First-principles data

BaPd$_2$Ga (space group Pmmn) / DFT-r2SCAN / energy of formation: -0.73 eV per atom
VIr$_{31}$ (space group Pm-3m), no spin / DFT-r2SCAN / energy of formation: -0.06 eV per atom
Ni$_2$Rh (space group Immm) / DFT-r2SCAN / energy of formation: 0.01 eV per atom
In$_2$V$_2$O$_7$ (space group Fd-3m) / r2SCAN+U+rVV10 / energy of formation: -2.17 eV per atom
HfNb$_5$C$_6$ (space group C2/m) / DFT-r2SCAN / energy of formation: -0.72 eV per atom
YBi$_3$O$_6$ (space group Pa-3) / DFT-r2SCAN / energy of formation: -1.86 eV per atom
VN (space group I4/mmm) / r2SCANh / energy of formation: -1.36 eV per atom [observed: VN (Fm-3m): formation enthalpy -217.5 kJ/mol (298 K)]
ZnAs$_2$ (space group P-3m1) / r2SCAN+rVV10 / energy of formation: 0.10 eV per atom [observed: ZnAs2 (P21/c): formation enthalpy -73.61 kJ/mol (emf of a molten-salt cell)]
YTi$_3$N$_4$ (space group Pm-3m) / r2SCAN+rVV10 / energy of formation: -1.77 eV per atom
Ga4SiO8 (space group C2/m) / DFT-HSE06 / energy of formation: -2.12 eV per atom
InGaTeSe (space group P-6m2) / DFT-r2SCAN / energy of formation: -0.56 eV per atom
Ba$_3$Ni$_2$O$_7$ (space group I4/mmm) / DFT-r2SCAN / energy of formation: -1.91 eV per atom